Simulation summary

According to HSE06, MnBaSb2O8 in C2/m (cell parameters taken from BaMnAs2O8) has a computed Eg of 3.47 eV.
According to HSE06, Lu2IrCo in P4/mmm has a computed Eg of 0.00 eV.
According to PBEsol, Ga4In3SbAs6 in R3m has a computed Eg of 0.00 eV.
According to HSE12, Al4IrCaSi2 in P4/mmm (under +3.6% shear between [100] and [001]) has a computed Eg of 0.00 eV.
At the HSE06 level, Ag3BiSe4 in I-42m (+2.4% biaxial strain in the (001) plane) shows a computed Eg of 0.00 eV.
According to HSE06, Hf2Te in C2/m has a computed Eg of 0.00 eV.
According to HSE06+D3, C18Br2F10N2S2 in P2_1/c (pressure: 2 GPa) has a computed Eg of 2.94 eV.
According to LDA, RbZn2I5 in C2 has a computed Eg of 2.73 eV.
According to HSE06, Co3FeSc2 in R-3m (ε_biax = -1.6% in the (0001) plane) has a computed Eg of 0.00 eV.
According to PBEsol, Sc3As2Se in P6_3/mmc (uniaxial [0001] strain of +3%, laterally clamped) has a computed Eg of 0.00 eV.
At the TASK level, Cd2PbRb2Se4 in C2/m (pressure: 2 GPa) shows a computed Eg of 2.52 eV.
According to r²SCANh, Zn2Si2PSb2As in C2 ((001) biaxial strain, ε∥ = +4.5%, ε⊥ = 0) has a computed Eg of 0.82 eV.
According to WC, rock-salt ZnO (+0.75% [001] uniaxial strain) has a computed Eg of 0.82 eV. As measured, unstrained ZnO (phase not stated) has a band gap of 3.35 eV (bulk literature value).
According to r2SCAN, V2PbO6 in P-31m (cell parameters taken from CaV2O6) has a computed Eg of 0.00 eV. As measured, unstrained V2PbO6 (Pnma) has a band gap of 2.6 eV.
According to r2SCAN, Zn5Ir6Al in Immm (-1% uniaxial strain along [100]) has a computed Eg of 0.00 eV.
At the TM level, Mn4Fe2GeSi in P-4m2 (remark: doubtful) shows a computed Eg of 0.00 eV.
According to r2SCAN, IrLuSi3 in I4mm has a computed Eg of 0.00 eV.
At the WC level, Ce2CaO4 in Fd-3m shows a computed Eg of 0.00 eV.
According to vdW-DF3-opt2, La2Au6In in Fm-3m (on the lattice of Sr2Au6In) has a computed Eg of 0.00 eV.
According to HISS, In3Pd3Ni4 in P2/m has a computed Eg of 0.00 eV.
According to HSE06, TaCo2ScO6 in R3 (remark: doubtful: the cells may be in different spin or electronic states, so their differences needn't come from the stated change) has a computed Eg of 1.42 eV.
According to r2SCAN, YGe2 in P6/mmm (cell parameters taken from YSi2) has a computed Eg of 0.00 eV. As measured, unstrained YGe2 (Cc (tetragonal), I41/amd) has a band gap of 0 eV (a metal, no gap).
According to HSE06, PtNiBa2Se6 in P-3m1 has a computed Eg of 0.00 eV.
At the HSE06 level, InScN2 in P-3m1 shows a computed Eg of 2.08 eV.